Computed values

Task: estimate the MACE-MPA-0 (machine-learned potential) result for cubic NiSiC (F-43m).
Answer: ΔH_f 0.70 eV per atom

Experimentally, CaTiO3 (orthorhombic perovskite, Pnma) has a smallest direct gap of 3.5 eV (Gamma-Gamma, approximate).
Task: estimate the DFT-LDA result for cubic perovskite CaTiO3.
Answer: calculated min. direct gap 2.343 eV

Measurements on In0.5Ga0.5N (alloy, wurtzite, P63mc) find a band gap of 1.75 eV (film, 295 K, optical absorption).
Q: What does HSE give for InGaN2 (P-6m2)?
A: The calculated min. direct gap is 1.297 eV.

Task: estimate the vdW-DF-cx result for Co2NiSi6 (C2/m) (C2/m order) (remark: doubtful: it includes the strain energy of another functional's geometry).
Answer: ΔH_f -0.48 eV per atom

Task: estimate the DFT-LDA result for orthorhombic PbSnAsF (Amm2).
Answer: ΔH_f -0.64 eV per atom

Q: What does GGA-PBE give for orthorhombic InGa2Al2P5 (Imm2)?
A: The crystallographic density D_x is 3.516 g/cc, the average distance from each atom to its closest neighbor is 2.397 Å, the lattice parameter a is 3.952 Å, the b-axis lattice constant is 19.76 Å, the cell length c is 5.601 Å and the average of the 4 shortest interatomic distances from the P site is 2.424 Å.

Task: estimate the GGA-PBEsol result for tetragonal ScInAl2N4 (I-4) (under uniaxial strain of +2.4% in the [001] direction) (remark: without LO-TO splitting).
Answer: highest optical phonon frequency at Γ 667 cm⁻¹

Task: estimate the GGA-PBEsol result for KMgNiO6I (P312).
Answer: magnetic moment per atom 0.20 μ_B/atom

Task: estimate the r²SCAN result for a sheet of WReSe4.
Answer: average distance from each atom to its closest neighbor 2.522 Å, height difference Δz between the highest and lowest atoms 3.699 Å, lattice parameter a 3.303 Å, b-axis lattice constant 5.882 Å and average of the 8 shortest interatomic distances from the Re site 2.609 Å

Task: estimate the MS2 result for orthorhombic MgCdGa2Al2O8 (Imm2) (under uniaxial strain of -1% in the [100] direction).
Answer: calculated min. direct gap 3.049 eV

Q: What does PW91 give for A15 Nb3Si (Pm-3n)?
A: The DOS within ~0.2 eV of E_F is 1.340 states/eV per atom.

Task: estimate the GGA-PBEsol result for Hf2ZrTiO8 (C222) (+0.5% biaxial strain in the (001) plane).
Answer: energy relative to the unstrained structure 0.321 meV/atom and direction-averaged in-plane stress σ_ip (positive for tension) 0.916 GPa

Task: estimate the PET-OMat-S (machine-learned potential) result for tetragonal HfTiZr2O8 (I-42m) (under uniaxial strain of +0.75% in the [001] direction).
Answer: energy relative to the unstrained structure 0.507 meV/atom and uniaxial stress (tension positive) 1.863 GPa

Task: estimate the MACE-MPA-0 (machine-learned potential) result for trigonal Au4AlGa3O8 (P-3m1) (remark: without LO-TO splitting).
Answer: highest optical phonon frequency at Γ 615 cm⁻¹

Q: What does r²SCAN give for K2NiGaF7 (Imma)?
A: The magnetic moment per atom is 0.00 μ_B/atom.

Q: What does GGA-PBEsol give for tetragonal La2RuAlO6 (P4/mmm)?
A: The DOS within ~0.2 eV of E_F is 0.347 states/eV per atom.

Task: estimate the GGA-PBEsol result for trigonal GaAlSb2 (P3m1) (under biaxial strain of +1% in the (11-20) plane).
Answer: atomic volume 29.3 A^3/atom

In the lab, CdCl2 (R-3m) shows a band gap of 6.4 eV (single crystal, near-normal-incidence reflectance).
Task: estimate the PBE0 result for tetragonal CdCl2 (P4_2/nmc).
Answer: calculated VBM–CBM gap 4.84 eV

Q: What does DFT-LDA give for tetragonal PbCuO2 (P4/nmm)?
A: The atomic volume is 14.5 A^3/atom.

Task: estimate the GGA-PBEsol result for tetragonal NaLaTa2O6 (P4/mmm).
Answer: crystallographic density D_x 8.053 g/cc, average distance from each atom to its closest neighbor 2.153 Å, lattice parameter a 4.005 Å, cell length c 7.969 Å and average of the 12 shortest interatomic distances from the Na site 2.880 Å

Q: What does r²SCAN+D3(BJ) give for trigonal Al2NP (P3m1)?
A: The lattice parameter a is 3.329 Å, the cell length c is 16.95 Å, the crystallographic density D_x is 3.029 g/cc and the average distance from each atom to its closest neighbor is 2.064 Å.

Q: What does PET-OMat-S (machine-learned potential) give for monoclinic PtCoGeSi (Pm)?
A: The wavenumber of the lowest-lying optical phonon at the Brillouin zone centre (negative if imaginary) is 79.81 cm⁻¹.

Task: estimate the PBE+D3(BJ) result for orthorhombic P2S3 (Pnma) (at the lattice parameters of P2Se3).
Answer: average distance from each atom to its closest neighbor 2.164 Å and average distance from the S site to its first coordination shell 2.357 Å

Task: estimate the GGA-PBEsol result for orthorhombic GaAlNP (Pmm2) (under biaxial strain of -1% in the (001) plane).
Answer: energy relative to the unstrained structure 1.714 meV/atom and direction-averaged in-plane stress σ_ip (positive for tension) -1.738 GPa

Task: estimate the r²SCAN result for hexagonal TiGe (P6_3/mmc) (input structure: wurtzite (B4)).
Answer: ΔH_f -0.23 eV per atom

Q: What does r²SCAN give for monoclinic Li2TaNbO6 (C2) (under biaxial strain of -1% in the (100) plane)?
A: The atomic volume is 11.7 A^3/atom.

Experimentally, InTe (Fm-3m) has a volume of 29.22 Å³/atom (diffraction).
Q: What does DFT-LDA give for rhombohedral InTe (R3m)?
A: The atomic volume is 33.3 A^3/atom.

Task: estimate the GGA-PBEsol result for trigonal YLuO3 (P-3m1) (under biaxial strain of +1% in the (0001) plane).
Answer: strain along the (0001) plane normal -1.121 %

Q: What does PET-MAD-S 1.6 (machine-learned potential) give for orthorhombic CoWP (Pnma)?
A: The atomic volume is 12.0 A^3/atom.

Task: estimate the DFT-LDA result for rhombohedral GeSi7 (R3m) (+2% biaxial strain parallel to (0001), zero out-of-plane strain).
Answer: CBM effective mass 0.28 m_e

Q: What does HSE give for orthorhombic Ca2BiTaO6 (Pmm2)?
A: The calculated VBM–CBM gap is 2.49 eV.

Q: What does GGA-PBEsol give for trigonal Si3CGe2 (P3m1) (under biaxial strain of +2% in the (0001) plane)?
A: The calculated VBM–CBM gap is 0.00 eV.